Computed values

| Crystal | Space group | Method | E_form [eV atom⁻¹] | experiment |
|---|---|---|---|---|
| Ra4SrUO8 | C2 | r²SCAN | -3.06 | - |
| Na3CuFe2O6 | P-3m1, trigonal | r2SCAN+U | -1.59 | - |
| TcRhGeAs | P21/m, monoclinic | r²SCAN | -0.37 | - |
| alpha-GeSe | Pnma | r2SCAN+rVV10 | -0.22 | formation enthalpy -50.3 kJ/mol, or -0.26066 eV/atom (298.15 K) |
| BaAl2 | Imma | PBE | -0.25 | - |
| AlSbO4 (aluminium antimonate) | P-421m, tetragonal | r2SCANh | -2.32 | - |
| cubic perovskite KZnF3 | Pm-3m | PBE | -2.54 | - |
| K2P4O11 | C2, monoclinic | PBEsol | -2.21 | - |
| Lu3IrAg2Al3 | P-62m, hexagonal | r²SCAN | -0.62 | - |
| Zr5Ti3Mo2Cu2 | P4mm, tetragonal | r²SCAN | -0.05 | - |
| Ca4Ag4Cd | I4/mmm | PBEsol | -0.30 | - |
| K4SrU3O12 | Im-3m | r2SCAN+rVV10 | -3.06 | - |
| Ti3Cu4 | I4/mmm | PBE | -0.14 | formation enthalpy -68 kJ/mol (calorimetry) |
| LiEuF3 | Pnma, orthorhombic | r2SCAN+rVV10 | -3.75 | - |
| Tl2MnI4 | Cmmm, orthorhombic | r2SCAN+U | -0.77 | - |
| KLi2NbO4 | P21/m, monoclinic | r²SCAN | -2.50 | - |